First-principles data

[r²SCAN+U] 3R-AgFeO2: volume = 12.5 Å³ per atom; vs measured: volume 12.39 Å³/atom (diffraction)
[r²SCAN+rVV10] Rb4SeS3 (#65): shear modulus = 5 GPa, Young's modulus = 13 GPa
[r2SCAN meta-GGA] Be23Si5N22 (#6): bulk modulus = 227 GPa
[HSE06 hybrid DFT] FeVO3 (#161): mean altermagnetic splitting in HSE06 = 0.047 eV
[a study of an altermagnet's splitting in HSE06 (with r²SCAN+U's k-mesh correction)] Cr4NbW2O14 (#102) (remark: from a coarse k-mesh): mean altermagnetic splitting in HSE06 = 0.191 eV
[r²SCAN+rVV10] YBiSnO6 (#13): theoretical least direct gap = 1.46 eV
[r2SCAN meta-GGA] CrB-type VB: density = 5.72 g/cm³, energy above competing phases = -56 meV/atom, cohesive energy = 6.35 eV/atom, states at Fermi level = 0.28 per eV per atom; vs measured: density 5.6 g/cm³ (specific gravity)
[r2SCAN meta-GGA] Zn2Al2O5 (P63/mmc): magnetic moment = 0.00 μB per atom
[r2SCAN meta-GGA] LuNbGe (#129): density = 9.34 g/cm³, cohesive energy = 5.60 eV/atom, states at Fermi level = 0.374 per eV per atom
[r²SCAN+U] BaYNiO4 (#62): density = 6.25 g/cm³, energy above competing phases = 23 meV/atom
[r2SCAN meta-GGA] Pd3RhSe4 (P2/m), (001) surface: surface energy = 0.47 J/m²
[r2SCAN meta-GGA] Ba3RuNb4O15 (#127): largest atomic moment = 0.87 μB, magnetisation = 0.00 T, lead of parallel spins over the best other order = -113 meV per magnetic atom